Calculated properties

crystal; symmetry; measured; theory; remark; V/N [Å3/atom]
monoclinic La2MgO6Ti; #14; volume 12.10 Å³/atom (diffraction); PBE+D3; -; 12
Hf2SnC MAX phase; P63/mmc; -; PBEsol, at 300 K with vibrations, on the crystal relaxed again in that; -; 17
kamiokite (Fe2Mo3O8); -; volume 11.16 Å³/atom (diffraction); rev-vdW-DF2; -; 11
willemite-type GeO4Zn2; -; volume 13.41 Å³/atom (diffraction); r2SCAN+D3; -; 13
perovskite GdMnO3; -; volume 11.59 Å³/atom (diffraction); DFT (r2SCAN); -; 12
CSnZr2 MAX phase; #194; -; MS2; -; 18
cubic In3Yb; #221; volume 24.51 Å³/atom (diffraction); DFT (LDA); -; 23
orthorhombic GeTe4Zr; #36; volume 29.04 Å³/atom (150 K, diffraction); SCAN; -; 31
rhombohedral Cl3Re; #166; volume 26.13 Å³/atom (diffraction); PBE0; it relaxed far from the starting structure; 32
cubic ordered Ba0.5Sr0.5TiO3; #225; -; B3LYP; -; 13
YbAs; Fm-3m; volume 23.12 Å³/atom (diffraction); r2SCAN+rVV10; -; 24
spinel FeO4V2; -; volume 10.79 Å³/atom (diffraction); r2SCAN+rVV10; -; 10
triclinic Au2K2S4Sn; #2; volume 26.85 Å³/atom (diffraction); rVV10; -; 27
B27-BTi; -; volume 10.67 Å³/atom (diffraction); BLYP; -; 11
orthorhombic BaF4Mn; #36; volume 16.13 Å³/atom (296 K, diffraction); PBE+U; -; 17
eulytine-type Bi4Ge3O12; -; volume 15.34 Å³/atom (diffraction); r2SCANh; -; 15
double perovskite Cl6Cs2FeNa; #225; volume 27.64 Å³/atom (300 K, diffraction); optB86b-vdW; -; 27
ilmenite BiNaO3; -; volume 14.30 Å³/atom (diffraction); optB86b-vdW; -; 15
orthorhombic Ru2Si3; #60; volume 13.45 Å³/atom (diffraction); DFT (LDA); -; 13
trigonal F12H24N6O12S3Sb4; #143; -; revPBE; it relaxed far from the starting structure; 14
defect chalcopyrite Ga2S4Zn; -; -; HSEsol; -; 20
cotunnite (Cl2Pb); #62; volume 25.91 Å³/atom (diffraction); optB88-vdW; -; 26
tetragonal Nb5Si3; #140; volume 16.03 Å³/atom (diffraction); BLYP; -; 17
C15 PrPt2; -; volume 19.09 Å³/atom (diffraction); vdW-DF3-opt2; -; 20